* Hf2ZrS6 (R-3), +2% biaxial strain in the (0001) plane, other dimensions held: SevenNet-0+D3(BJ) (machine-learned potential) total energy per atom referenced to zero strain 8.991 meV/atom, avg. in-plane stress (+ = tension) 3.213 GPa
* trigonal ZrSSe (P3m1, #156): LDA calculated Eg^dir 1.103 eV
* trigonal In6As2PSb3 (P31m, #157): SevenNet-l3i5 (machine-learned potential) average volume per atom 32 Å^3/atom
* PbSnO2Te (I4mm): rev-vdW-DF2 calculated energy gap 0.0 eV
* monoclinic Cs5RbI6 (P2/m, #10): PBE formation energy -1.6 eV atom⁻¹
* monoclinic PbGeO2 (Cm, #8): LDA (remark: doubtful) hole effective mass mh* harmonically averaged over directions 0.536 m_0
* trigonal In2ScAlAs4 (P3m1, #156): PBE hole effective mass mh* harmonically averaged over directions 0.209 m_0
* monoclinic ordered Cs0.5Na1.5S (C2/m, #12): HSE06 calculated energy gap 2.9 eV
* monoclinic CoTi2P2Cl2 (Cm, #8): PBEsol density of states N(E) averaged over approximately EF ± 0.2 eV 0.721 states/eV per atom
* Ca2HfZrO6 (Fm-3m), at 3 GPa: LAK average volume per atom 14 Å^3/atom
* MnFePd2 (P4/mmm): PET-OMat-S (machine-learned potential) (remark: not the ground state) incompressibility 125 GPa
* C, 2D slab, +1% in-plane uniaxial strain perpendicular to the shortest lattice vector: AM05 calculated energy gap 0.0 eV
* GaNbO4 (Cmmm): HSE06@PBE calculated energy gap 3.5 eV
* tetragonal LiLaMo2O8 (I-4, #82), pressurized to 2 GPa: PBE (remark: doubtful) hole effective mass mh* harmonically averaged over directions 2.190 m_0
* B2 AlNi (Pm-3m), on the lattice of AlCu: WC net spin moment 0.0 μB per atom
* rhombohedral Mn2CoAuSb2 (R3m, #160): PET-OMat-S (machine-learned potential) C44 38.79 GPa
* PtCo3GeSi3 (Pm), +2.4% biaxial strain in the (001) plane, other dimensions held: PBEsol (remark: doubtful: it includes the strain energy of another functional's geometry) total energy per atom referenced to zero strain 37.66 meV/atom
* MnFe2 (P-3m1), -0.75% biaxial strain in the (10-10) plane: MEAM (force field) average volume per atom 12 Å^3/atom
* chalcopyrite AgGaSe2 (I-42d, #122): PBE average volume per atom 26 Å^3/atom; vs expt.: volume 24.42 Å³/atom (diffraction)
* trigonal Se (P3_121, #152), under biaxial strain of -0.75% in the (0001) plane: PBE+D3(BJ) out-of-plane strain ε⊥ for the (0001) orientation 0.414 %
* MnRuGa2 (P4/mmm): PET-OMat-S (machine-learned potential) formation energy -0.2 eV atom⁻¹
* InScN2 (P3m1): PBEsol incompressibility 139 GPa
* TaNbO4 (Pmmm), -2.4% uniaxial strain along [010]: r2SCAN (remark: doubtful) total energy per atom referenced to zero strain 10.10 meV/atom
* Ga5AlP3As3 (Cm), +2% uniaxial strain along [100], other dimensions held: PBEsol hole effective mass mh* harmonically averaged over directions 0.155 m_0, total energy per atom referenced to zero strain 3.298 meV/atom, σ_uniaxial (tensile > 0) 2.445 GPa
* CdMnSSe (P3m1), no spin: PW91+U (remark: doubtful: it includes the strain energy of another functional's geometry) energy referenced to the solution from a ferromagnetic initial guess 4395 meV per Mn atom
* tetragonal NaCuS (P4/nmm, #129), under biaxial strain of +3% in the (001) plane: LDA hole effective mass mh* harmonically averaged over directions 0.293 m_0, total energy per atom referenced to zero strain 8.478 meV/atom, avg. in-plane stress (+ = tension) 2.849 GPa
* hexagonal ordered Zr2Al0.5In0.5 (P-6m2, #187): PET-OMAD-S (machine-learned potential) (remark: without LO-TO splitting) ω_max(Γ) 276 cm^-1
* tetragonal Sr2RuSnO6 (I4/m, #87), +1.6% (001) biaxial strain, out-of-plane dimension fixed: PBEsol net spin moment 0.2 μB per atom
* monoclinic MgZnSi2N4 (P2_1, #4), ε_[001] = -4.5%, uniaxial: MACE-MPA-0 (machine-learned potential) average volume per atom 11 Å^3/atom
* cubic Pb2HfTiO6 (Fm-3m, #225), ε_[110] = -1.2%, uniaxial: r2SCAN total energy per atom referenced to zero strain 1.268 meV/atom, σ_uniaxial (tensile > 0) -2.524 GPa
* Zr3Se2S4 (P-1): LDA (remark: doubtful: it includes the strain energy of another functional's geometry) formation energy -1.6 eV atom⁻¹
* trigonal La2O3 (P-3m1, #164), lattice fixed to that of Y2O3: PBE average distance from each atom to its closest neighbor 2.297 Å, average La-site bond length (7 nearest neighbors) 2.387 Å